ScAlO3 perovskite (space group Pnma), +1.2% biaxial strain in the (001) plane / PET-MAD-S 1.6 (machine-learned potential) / volume 9.5 Å³/atom [experiment: unstrained ScAlO3 (Pnma): volume = 9.30 Å³/atom (diffraction)]
BaCaF4 (space group No. 166), (11-20) in-plane biaxial strain of +1.5% / GGA-PBE / volume 17.8 Å³/atom
C6GeSi3 (space group No. 8), (010) in-plane biaxial strain of +1.2% / GGA-PBE / volume 10.1 Å³/atom
skutterudite iridium triantimonide, uniaxial strain ε = +0.8% along [111] / GGA-PBEsol / volume 25.0 Å³/atom [experiment: unstrained IrSb3 (Im-3): volume = 24.76 Å³/atom (diffraction)]
GeSi (space group No. 194) / r²SCAN / volume 17.8 Å³/atom
ScInO3 (space group R3c) / MACE-MPA-0 (machine-learned potential) / volume 12.6 Å³/atom
Bi2FeNiO6 (space group No. 146) / GGA-PBEsol / volume 11.3 Å³/atom
anti-CdI2-type dititanium monoxide, (0001) in-plane biaxial strain of +1% / LDA / volume 11.7 Å³/atom
magnesium germanium nitride (MgGeN2) (space group No. 156), pressurized to 4 GPa / GGA-PBEsol / volume 11.7 Å³/atom
Ga3InSe4 (space group No. 156), uniaxial strain ε = +1.5% along [11-20] / PBE+D3(BJ) / volume 25.8 Å³/atom
B32 CdLi / PET-OMAD-S (machine-learned potential) / volume 18.0 Å³/atom
Al6CuNi (space group No. 187), pressurized to 6 GPa / MACE-MPA-0 (machine-learned potential) / volume 14.2 Å³/atom
cubic perovskite caesium germanium bromide / GGA-PBEsol / volume 33.2 Å³/atom
In4PSb3 (space group No. 156) / vdW-DF2 / volume 37.6 Å³/atom
Rb2MgZnF6 (space group P4/mmm), +1.5% biaxial strain in the (001) plane / GGA-PBEsol / volume 13.9 Å³/atom
NdNi9Au2 (space group R-3m) / GGA-PBE / volume 13.5 Å³/atom
NiPdRuSi6 (space group No. 107) / GGA-PBE / volume 14.9 Å³/atom
TaNb2MoCo8 (space group P-4m2) / GGA-PBE / volume 12.5 Å³/atom
BaTiS3 (space group P4mm) / LDA (remark: doubtful) / volume 21.0 Å³/atom [experiment: BaTiS3 (P63/mmc): volume = 22.92 Å³/atom (diffraction)]
AgCo2Cu (space group No. 187) / WC / volume 12.5 Å³/atom
CsIKNO8 (space group No. 119) / PET-MAD-S 1.6 (machine-learned potential) / volume 18.4 Å³/atom
paraelectric lithium metaniobate (space group No. 167), pressurized to 20 GPa / LDA / volume 9.4 Å³/atom [experiment: LiNbO3 (R-3c) at ambient pressure: volume = 10.29 Å³/atom (diffraction)]
AlGa3Sb4 (space group No. 115) / r²SCAN+D3(BJ) / volume 28.6 Å³/atom
OSSr2 (space group No. 123) / r²SCAN+rVV10 / volume 22.8 Å³/atom
CNNb2 (space group No. 44), (001) in-plane biaxial strain of +1% / GGA-PBE / volume 11.4 Å³/atom
GaIn3N4 (space group No. 156), uniaxial strain ε = -0.8% along [0001] / GGA-PBE / volume 15.0 Å³/atom
Co5Nb2NiTi2 (space group No. 123) / SevenNet-0 (machine-learned potential) / volume 13.3 Å³/atom
Ag5CuSn2 (space group No. 25) / GGA-PBE / volume 18.9 Å³/atom
Sc4AlN5 (space group I4/mmm), -2% uniaxial strain along [100] / GGA-PBE / volume 10.8 Å³/atom
ScGa3O6 (space group Cm) / GFN1-xTB (tight binding) / volume 10.3 Å³/atom
Co2NiS2Sn2 (space group No. 12), uniaxial strain ε = -1% along [001] / GGA-PBE / volume 16.1 Å³/atom
Bi2O5Sr2 (space group No. 14) / GGA-PBE / volume 18.0 Å³/atom